First-principles data

formula  space group  system  observed  theory  remark  result
Nb₃Ru₂Al₇  Fmmm, #69  (100) biaxial strain, ε = -0.5%  -  LDA+SOC  -  density of states N(E) averaged over approximately E_F ± 0.4 eV 0.705 states/eV per atom
Hg₂Cr₂OF₆  I4₁/amd, #141  -  -  r2SCAN  -  highest spin magnetic moment among all atomic sites 3.260 μB
GeSiO₄  Cmmm, #65  external pressure of 4 GPa  -  PBE  -  m_e* 0.33 m0
InAl₄  R3̄m, #166  -  -  PET-OMat-S (machine-learned potential)  -  frequency of the lowest Γ-point optical mode (negative values denote imaginary frequencies) 25.48 cm⁻¹
CoNiSi4  P4/mmm  -3.6% biaxial strain in the (001) plane  -  PBE  -  a 3.664 Å; lattice constant c 5.641 Å; density 5.042 g/cm³; average nearest-neighbor distance ⟨d_NN⟩ 2.300 Å; shortest Si nearest-neighbour distance 2.294 Å; longest Si bond length in the first coordination shell 2.879 Å
half-Heusler ZrCoBi  -  -  -  LDA  -  m_e* 1.57 m0
Ag₂CuIn  P3m1, #156  -  -  r2SCAN  -  enthalpy of formation 0.13 eV atom⁻¹
SnSi5C6  C2  -  -  GLLB-SC  -  theoretical energy gap 2.55 eV
macedonite (PbTiO₃)  -  uniaxially strained by +1.6% along [110]  -  TPSS  -  directionally averaged hole effective mass (harmonic mean) 0.472 m0
SrNi₂Ag₆In₃  P6/mmm, #191  -  -  PBE  -  enthalpy of formation -0.03 eV atom⁻¹
SnHfO4  P-421m  +3% uniaxial strain along [110], other dimensions held  -  r²SCAN+rVV10  -  m_e* 0.40 m0
Ca₃PBi  P6̄m2, #187  -  -  PBE  -  atomic volume 36.8 Å^3/atom
HfS₃  -  sheet, lattice fixed to that of TiS₃  -  HSEsol  doubtful: the step to a band edge, which was taken from another method's bands, may not hold here  conduction band minimum below the vacuum level 4.88 eV
WSnSe₂Te₂  P3m1, #156  -  -  rVV10  -  density 7.319 g/cm³; average nearest-neighbor distance ⟨d_NN⟩ 2.810 Å; a 3.597 Å; lattice constant c 14.49 Å; average of the 6 shortest interatomic distances from the Sn site 3.073 Å
Ta₂ZrN₃  P6̄m2, #187  -  -  PET-OMat-S (machine-learned potential)  -  atomic volume 11.5 Å^3/atom
alpha-MnTe  P63/mmc  -1% uniaxial strain along [1-100]  unstrained MnTe (NiAs type, P63/mmc): ordered moment = 5 μB (for Mn)  PBE  -  mean Fermi velocity ⟨v_F⟩ 2.945 10⁵ m/s; highest spin magnetic moment among all atomic sites 3.850 μB; E_strained − E_unstrained 0.505 meV/atom; uniaxial normal stress (compression negative) -0.571 GPa
Ga2Al4PAs5  Cm  -  -  PW91  -  m_e* 0.15 m0
Ga₅AlP₆  Cm, #8  -  -  PET-OMAD-S (machine-learned potential)  -  atomic volume 20.2 Å^3/atom
La₂LuAlO₆  R3, #146  -  -  PBE  -  enthalpy of formation -3.22 eV atom⁻¹
AlN  P6₃/mmc, #194  -  AlN (F-43m): smallest direct gap = 5.93 eV (film, spectroscopic ellipsometry)  HSE06@PBE  -  theoretical E_g^dir 3.826 eV
Ta₃CrVC₅  R3m, #160  -  -  PET-OMat-S (machine-learned potential)  -  frequency of the lowest Γ-point optical mode (negative values denote imaginary frequencies) 75.87 cm⁻¹
LuBiTa2Se8  Cm  -  -  PBE  -  directionally averaged hole effective mass (harmonic mean) 0.885 m0
TiP₂S₆  Fdd2, #43  -  -  PBE  -  enthalpy of formation -0.60 eV atom⁻¹
TaNb6N7  R-3m  -  -  PET-MAD-S 1.6 (machine-learned potential)  -  polycrystalline shear modulus in the Voigt-Reuss-Hill approximation 79.09 GPa; E_VRH 214.6 GPa; elastic stiffness c11 347.9 GPa; elastic stiffness c12 169.3 GPa; elastic stiffness c13 222.2 GPa; elastic stiffness c33 320.1 GPa